Calculated properties

crystal	symmetry	case	theory	remark	result	experiment
Hf3TaS2Te5Se	Pm	-3% biaxial strain in the (010) plane	r2SCAN+D3(BJ)	-	lattice constant a 8.852 Å; lattice constant b 3.801 Å; lattice constant c 9.261 Å; density 7.981 g/cm³; mean distance to the nearest neighbour 2.650 Å; shortest distance from Ta to its first shell of neighbours 2.595 Å	-
Ti6ZnSn	P4/mmm	-2% axial strain in the [001] direction	r2SCAN meta-GGA	-	lattice constant a 4.096 Å; lattice constant c 16.13 Å; density 5.784 g/cm³; mean distance to the nearest neighbour 2.848 Å; shortest distance from Zn to its first shell of neighbours 2.815 Å; longest distance from Zn to its first shell of neighbours 2.896 Å	-
Hg4Mg2SeTe5	Cm	-	r2SCAN meta-GGA	-	lattice constant a 15.12 Å; lattice constant b 4.587 Å; lattice constant c 12.87 Å; density 6.434 g/cm³; mean distance to the nearest neighbour 2.766 Å; β of the conventional cell 114.9 °	-
La4AsS7	P-4m2	-	r2SCAN meta-GGA	-	lattice constant a 4.034 Å; lattice constant c 16.98 Å; density 5.138 g/cm³; mean distance to the nearest neighbour 2.915 Å	-
TaNbCN	R-3m	-	r2SCAN meta-GGA	-	lattice constant a 3.148 Å; lattice constant c 30.90 Å; density 11.26 g/cm³; mean distance to the nearest neighbour 2.194 Å	-
Co2PtSiGe	Amm2	at 6 GPa	DFT (PBEsol)	-	lattice constant a 5.068 Å; lattice constant b 3.403 Å; lattice constant c 7.767 Å; density 10.26 g/cm³; mean distance to the nearest neighbour 2.344 Å	-
Si2C3	R3m	at 2 GPa	r2SCAN meta-GGA	-	lattice constant a 2.806 Å; lattice constant c 40.99 Å; density 3.286 g/cm³; mean distance to the nearest neighbour 1.729 Å	-
CuVO3	Im-3	(111) biaxial strain, ε = +1.6%	r2SCAN meta-GGA	-	lattice constant a 7.253 Å; density 5.661 g/cm³; mean distance to the nearest neighbour 1.943 Å; shortest distance from Cu to its first shell of neighbours 1.947 Å; longest distance from Cu to its first shell of neighbours 2.598 Å; strain normal to the (111) plane -1.571 %	unstrained CuVO3 (Im-3): a = 7.248 Å (polycrystal)
Pt2Cu3Al5	P4/mmm	+2.4% axial strain in the [110] direction	r2SCAN meta-GGA	-	lattice constant a 3.118 Å; lattice constant c 14.10 Å; density 8.675 g/cm³; mean distance to the nearest neighbour 2.577 Å; shortest distance from Al to its first shell of neighbours 2.558 Å; longest distance from Al to its first shell of neighbours 3.118 Å	-
MoCoGaC	P-3m1	-	r2SCAN meta-GGA	-	lattice constant a 2.940 Å; lattice constant c 12.52 Å; density 8.385 g/cm³; mean distance to the nearest neighbour 2.156 Å; shortest distance from Mo to another atom 2.111 Å	-
Mn4Co2GaSi	P-4m2	-	DFT (PBEsol)	doubtful	lattice constant a 3.950 Å; lattice constant c 5.631 Å; density 8.228 g/cm³; mean distance to the nearest neighbour 2.411 Å; shortest distance from Ga to its first shell of neighbours 2.450 Å; longest distance from Ga to its first shell of neighbours 2.456 Å	-
PtCu3	P4/nmm	(001) biaxial strain, ε = -1.2%	r2SCAN meta-GGA	-	lattice constant a 2.691 Å; lattice constant c 13.78 Å; density 12.84 g/cm³; mean distance to the nearest neighbour 2.527 Å; shortest distance from Pt to its first shell of neighbours 2.629 Å; longest distance from Pt to its first shell of neighbours 2.830 Å	-
LiCd2GaSe3S	Cm	Cm order with 67% unlike pairs	HSE06 hybrid DFT	-	lattice constant a 8.430 Å; lattice constant b 8.425 Å; lattice constant c 7.072 Å; density 4.669 g/cm³; mean distance to the nearest neighbour 2.431 Å	-
ilmenite-type ZnTiO3	R-3	+2% biaxial strain in the (0001) plane	HSE06 hybrid DFT	-	lattice constant a 5.175 Å; lattice constant c 13.72 Å; density 5.049 g/cm³; mean distance to the nearest neighbour 1.918 Å; shortest distance from O to its first shell of neighbours 1.884 Å; longest distance from O to its first shell of neighbours 2.276 Å	unstrained ZnTiO3 (R-3): a = 5.078, c = 13.924 Å (single crystal, single-crystal X-ray diffraction); unstrained ZnTiO3 (R-3): density 5.12 g/cm³ (298 K)
Mo2V2STe7	P3m1	+1% axial strain in the [0001] direction	rev-vdW-DF2	-	lattice constant a 3.504 Å; lattice constant c 27.51 Å; density 6.922 g/cm³; mean distance to the nearest neighbour 2.662 Å; shortest distance from Mo to its first shell of neighbours 2.726 Å; longest distance from Mo to its first shell of neighbours 2.728 Å	-
GeSiC3	Imm2	under an applied pressure of 5 GPa	r2SCAN meta-GGA	-	lattice constant a 2.781 Å; lattice constant b 16.04 Å; lattice constant c 4.366 Å; density 4.663 g/cm³; mean distance to the nearest neighbour 1.725 Å; shortest distance from Si to its first shell of neighbours 1.830 Å	-